Calculated properties

Li3UO4 (I4/mmm) by DFT-PBEsol -> maximum spin magnetic moment on a single atom 1.052 μB
Y2MnZrS6 (R3), (10-10) in-plane biaxial strain of +0.8% by DFT-PBEsol -> maximum spin magnetic moment on a single atom 4.169 μB, energy difference ΔE with respect to the unstrained lattice 0.720 meV atom⁻¹, average of the two in-plane principal stresses (tension taken as positive) 0.709 GPa
TiMnAs (P-62m), 120-degree spin ordering by DFT (LDA) -> maximum spin magnetic moment on a single atom 0.953 μB, relative total energy (ferromagnetic start = 0) -22.45 meV per Mn atom
LiCrS2 (C2/m), at a pressure of 1.5 GPa by PBEsol+U -> maximum spin magnetic moment on a single atom 2.793 μB [experimental value: LiCrS2 (phase not stated) at ambient pressure: ordered moment = 2.26 μB (for Cr, 4.2 K)]
Ba2MnGa2O6 (R-3m) by OFR2 -> maximum spin magnetic moment on a single atom 2.812 μB
alpha-NiMoO4 by DFT-PBEsol -> maximum spin magnetic moment on a single atom 1.516 μB [experimental value: ordered moment = 1.62 μB (for Ni, 1.5 K, neutron powder diffraction)]
O'3-NaNiO2, (001) in-plane biaxial strain of -0.75% by DFT-r2SCAN -> maximum spin magnetic moment on a single atom 0.841 μB, energy difference ΔE with respect to the unstrained lattice 1.181 meV atom⁻¹, average of the two in-plane principal stresses (tension taken as positive) -2.464 GPa [experimental value: unstrained NaNiO2 (monoclinic Jahn-Teller distorted layered structure, C2/m): ordered moment = 1 μB (powder, for Ni, neutron diffraction)]
MnB2GeO6 (R-3), ferromagnetic by HISS -> maximum spin magnetic moment on a single atom 4.533 μB
MnZnCr3AlSe8 (R3m) by DFT-r2SCAN -> maximum spin magnetic moment on a single atom 4.318 μB
SrRuFeO6 (P312) by DFT-PBEsol (remark: doubtful) -> maximum spin magnetic moment on a single atom 1.716 μB
monoclinic GdNbO4 by PBE0 -> maximum spin magnetic moment on a single atom 6.939 μB
CrAlF6 (Fm-3m) by DFT-HSE06 -> maximum spin magnetic moment on a single atom 2.841 μB
BaLaNiAsO6 (Cm) by DFT-PBEsol -> maximum spin magnetic moment on a single atom 1.526 μB
Li2PbMnCl6 (P-1), spins parallel by PBEsol+U -> maximum spin magnetic moment on a single atom 4.445 μB
MgV2P2O10 (C2/m) by DFT-PBEsol -> maximum spin magnetic moment on a single atom 0.673 μB
KCrF6 (R-3), spins parallel by SOGGA -> maximum spin magnetic moment on a single atom 0.987 μB
CuAgBiF8 (Cm) by DFT-HSE06 -> maximum spin magnetic moment on a single atom 0.810 μB
Li4CrFe3O8 (P2/m), -2.4% (001) biaxial strain, out-of-plane dimension fixed by DFT-r2SCAN -> maximum spin magnetic moment on a single atom 4.092 μB, energy difference ΔE with respect to the unstrained lattice 15.02 meV atom⁻¹, average of the two in-plane principal stresses (tension taken as positive) -11.14 GPa
MnS2 (R-3m) by TM -> maximum spin magnetic moment on a single atom 2.925 μB [experimental value: MnS2 (Pa-3): ordered moment = 5 μB (for Mn, 4.2 K)]
IrF4 (Fdd2), (100) in-plane biaxial strain of +0.5% by DFT-HSE06 -> maximum spin magnetic moment on a single atom 0.737 μB
HfVO4 (C2/m) by DFT-r2SCAN -> maximum spin magnetic moment on a single atom 1.008 μB
Zn2CrO4 (C2/c) by DFT-HSE06 -> maximum spin magnetic moment on a single atom 1.882 μB
elpasolite Cs2NaSmCl6 by PBEsol+SOC -> maximum spin magnetic moment on a single atom 4.975 μB, max. abs. orbital moment on a single atom 2.429 μB
RbTiBr3 (P63/mmc), -2.4% biaxial strain in the (11-20) plane by OFR2 (remark: doubtful: the k-mesh, or the interpolation on it, may be too coarse) -> maximum spin magnetic moment on a single atom 1.068 μB